HSE06+D3(BJ) run on TiPt2S5Se in No. 156, +2% biaxial strain in the (0001) plane finished: theoretical smallest direct gap = 0.770 eV
BLYP run on ferroelectric orthorhombic hafnium(IV) oxide finished: theoretical smallest direct gap = 4.606 eV; vs observed: HfO2 (monoclinic, P21/c): smallest direct gap = 5.61 eV (powder, 300 K, diffuse reflectance)
HSE06+D3 run on bcc Ar in Im-3m, at 6 GPa finished: theoretical smallest direct gap = 11.04 eV; vs observed: Ar (solid, Fm-3m) at ambient pressure: band gap = 14.16 eV
GGA-PBEsol run on CsKZn2Sb2 in No. 164 finished: theoretical smallest direct gap = 0.535 eV
PBEsol+D3(BJ) run on Ba2Si3O8 (dibarium trisilicate) in No. 4, -1.5% biaxial strain in the (001) plane (remark: doubtful: the cell isn't fully relaxed) finished: theoretical smallest direct gap = 4.754 eV
r²SCAN0 run on Cu2CdSnTe4 in I-42m, +1.5% uniaxial strain along [100] finished: theoretical smallest direct gap = 1.389 eV
r²SCAN run on MgZn3S3Te in No. 156 finished: theoretical smallest direct gap = 0.847 eV
GW (G0W0@r²SCAN) run on Sr2NaO2I in No. 166 finished: theoretical smallest direct gap = 3.410 eV
HSE06 run on Ga2InPAs2 in No. 156, +3% biaxial strain in the (0001) plane, other dimensions held finished: theoretical smallest direct gap = 0.678 eV, energy relative to the unstrained cell = 22.32 meV/atom, mean in-plane stress, positive in tension = 4.628 GPa
SOGGA11-X run on SrS (strontium monosulfide) in No. 221, at 4.5 GPa finished: theoretical smallest direct gap = 4.593 eV; vs observed: SrS (NaCl structure, Fm-3m) at ambient pressure: smallest direct gap = 4.83 eV (2 K, at X)
HSE06 run on La2NiCdO6 in No. 148, on the lattice of La2NiZnO6 finished: theoretical smallest direct gap = 3.029 eV
GLLB-SC run on AlGa2N3 in No. 36, -4.5% uniaxial strain along [001] finished: theoretical smallest direct gap = 4.253 eV; vs observed: AlGa2N3 (alloy, P63mc): band gap = 4.09 eV (film, photoluminescence peak)
RS-DDH run on LaSnO2Br in No. 107 finished: theoretical smallest direct gap = 3.880 eV
HSE06 run on Rb2K2AgAuSb2 in No. 6 finished: theoretical smallest direct gap = 1.771 eV
r²SCAN run on CaNaAuGeS4 in No. 5, -4.5% biaxial strain in the (010) plane finished: theoretical smallest direct gap = 1.781 eV
GGA-PBEsol run on CsAcS2 in No. 194 finished: theoretical smallest direct gap = 2.651 eV